At the GAM level, ordered Mo0.5W0.5B2 (R-3m) (R-3m order with 14% unlike pairs) shows a volume of 8.8 Å³ per atom. According to r2SCAN, Fe1 Mn1 Ni2 (P4/mmm) has a net moment of 1.88 μB per atom. According to MACE-MPA-0+D3(BJ) (machine-learned potential), Bi3 Sb1 Se2 Te4 (Pm) has an energy of formation of -0.30 eV per atom. At the HSE06+D3 level, C9H7N5 (P-1) (at 3 GPa) shows a calculated band gap of 4.55 eV. At the OFR2 level, Mo1 Pd3 Si5 (P3m1) (on the lattice of MoNi3Si5) shows a density of states within about 0.2 eV of the Fermi level of 0.410 states/eV per atom. At the r2SCAN level, Ag1 Ba2 Ni1 Sb2 (P-6m2) shows a transverse speed of sound in a polycrystal of 1.964 km/s and an elastic Debye temperature of 209.4 K. At the HSE06 level, Cr1 N1 Ti1 (P4/nmm) shows a calculated band gap of 0.00 eV. At the SCAN level, Ni1 O1 Se1 (P213) shows a density of states within about 0.4 eV of the Fermi level of 0.642 states/eV per atom. At the r²SCAN+D3(BJ) level, C18H10Br2N2O4 (P21/c) (at 1 GPa) (remark: doubtful: the cell's symmetry or starting geometry may have kept it from a lower structure) shows a lowest optical phonon at the zone centre (negative if imaginary) of 31.71 cm⁻¹. At the GW (G₀W₀@HSE06) level, In2 Mg1 O6 Sn1 (P-3m1) (on the lattice of MgGa2SnO6) shows an onset of strong absorption (10 per μm) of 4.395 eV, a reflectance at 589 nm of 10.20 %, a refractive index at 589 nm of 1.939, an extinction coefficient at 589 nm of 0.000, a refractive index at 193 nm of 1.982 and an extinction coefficient at 193 nm of 0.460. According to HSE12s, In2AlPAs2 (P3m1) (at 6 GPa) has a calculated smallest direct gap of 1.677 eV. According to MACE-MPA-0 (machine-learned potential), Cu2ZnSiS4 (Pmn21) (+4.5% uniaxial strain along [010]) has an energy relative to the unstrained cell of 9.298 meV/atom and a uniaxial stress, positive in tension of 3.572 GPa. According to PBEsol, C3 Cr1 Ta1 Ti1 (Imm2) (on the lattice of CrZrTaC3) has a calculated band gap of 0.00 eV. At the PBEsol level, Co4 Fe4 Ni1 Pt1 (Amm2) (at 5 GPa) shows a longest distance from Fe to its first shell of neighbours of 2.553 Å and a change in volume of -2.329 %. According to PBEsol, InAl2As3 (Imm2) (+1% uniaxial strain along [001]) has a lowest optical phonon at the zone centre (negative if imaginary) of 64.89 cm⁻¹. According to r2SCAN, P1 Sn1 Te3 (P21/m) has a reflectance at 589 nm of 52.08 %, a refractive index at 589 nm of 3.765, an extinction coefficient at 589 nm of 2.954, a refractive index at 193 nm of 0.954 and an extinction coefficient at 193 nm of 1.990. According to rev-vdW-DF2, MoReSe4 (P-6m2) has a density of states within about 0.2 eV of the Fermi level of 0.593 states/eV per atom, a spin polarisation near the Fermi level of 9.53 % and a largest spin moment on one atom of 0.280 μB. According to r2SCAN, Bi1 F1 O1 (R-3m) (at 3 GPa) has a volume of 15.0 Å³ per atom. Experimentally, Bi1 F1 O1 (P4/nmm) at ambient pressure has a volume of 14.57 Å³/atom (diffraction). According to HSE06, gamma-Si3N4 (Fd-3m) (+1.5% biaxial strain in the (111) plane) has a calculated smallest direct gap of 4.428 eV, a median energy of the optical transitions of 11.90 eV, an energy relative to the unstrained cell of 9.576 meV/atom and a mean in-plane stress, positive in tension of 12.46 GPa. Experimentally, unstrained Si3N4 (c (cubic), Fd-3m) has a band gap of 4.8 eV. At the PBEsol level, TaNi2Mo8 (C2/m) shows a density of states within about 0.4 eV of the Fermi level of 0.977 states/eV per atom, a shear modulus (Hill average) of 81.07 GPa, a Young's modulus (Hill average) of 219.9 GPa, a Poisson's ratio (Hill average) of 0.356, a longitudinal speed of sound in a polycrystal of 5.761 km/s and a transverse speed of sound in a polycrystal of 2.722 km/s. According to HSE06, Pd2Co13 (P-1) (remark: doubtful: it includes the strain energy of another functional's geometry) has an energy of formation of -0.15 eV per atom. At the PET-OMat-S (machine-learned potential) level, ordered Zr0.5Ti0.5Se2 (P2/m) (remark: doubtful: it includes the strain energy of another functional's geometry) shows an energy of formation of -1.21 eV per atom. At the PBEsol level, Ga8 Pd1 Pt3 (Pm-3m) shows a volume of 17.2 Å³ per atom. At the r2SCAN level, Cd3 Mg2 S6 Zn1 (P2/m) shows a hole mass (harmonic mean over directions) of 0.446 m_e. At the mTASK level, a 2D sheet of Bi1 Ge1 Sc1 Te4 (remark: doubtful) shows an ionization potential of 5.99 eV. According to r2SCAN, Bi1 C3 Lu1 N6 (R3) (+2% biaxial strain in the (0001) plane, other dimensions held) has an energy relative to the unstrained cell of 3.105 meV/atom and a mean in-plane stress, positive in tension of 1.907 GPa. At the MACE-MPA-0 (machine-learned potential) level, Ti5MoCu4 (P4/mmm) shows a shear modulus (Hill average) of 41.66 GPa, a Young's modulus (Hill average) of 112.4 GPa, an elastic constant C11 of 171.4 GPa, an elastic constant C12 of 120.4 GPa, an elastic constant C13 of 105.0 GPa and an elastic constant C33 of 132.3 GPa. According to r2SCAN, Co1 Ni1 Ru2 Si4 Sr4 (C2) has a density of states within about 0.4 eV of the Fermi level of 0.617 states/eV per atom and an energy relative to the I-42m order of 9.128 meV/atom. At the r²SCAN+D3(BJ) level, alpha-tetrathiafulvalene (C6H4S4) (P21/c) (+0.5% biaxial strain in the (001) plane) shows a lattice constant a of 7.292 Å, a lattice constant b of 3.914 Å, a lattice constant c of 13.63 Å, a density of 1.777 g/cm³, a mean distance to the nearest neighbour of 1.307 Å and a shortest distance from H to its first shell of neighbours of 1.080 Å. When C6H4S4 (P21/c) is measured, a = 7.352, b = 4.018, c = 13.901 Å (single crystal, 290 K, single-crystal X-ray diffraction, on the paper's own axes). According to HSE06, Au1 Cu1 Sn1 (I4/mmm) (+1% biaxial strain in the (001) plane) has a density of states within about 0.2 eV of the Fermi level of 0.250 states/eV per atom, an energy relative to the unstrained cell of 1.790 meV/atom and a mean in-plane stress, positive in tension of 1.549 GPa. According to HSE06, Hf1 Rb4 Se4 (I-42m) (+1.5% biaxial strain in the (001) plane) has a calculated smallest direct gap of 3.042 eV, an energy relative to the unstrained cell of 1.573 meV/atom and a mean in-plane stress, positive in tension of 0.338 GPa. At the PET-OMat-S (machine-learned potential) level, Al2 Nb1 Ta2 W3 (Pm) shows a lowest optical phonon at the zone centre (negative if imaginary) of 79.70 cm⁻¹.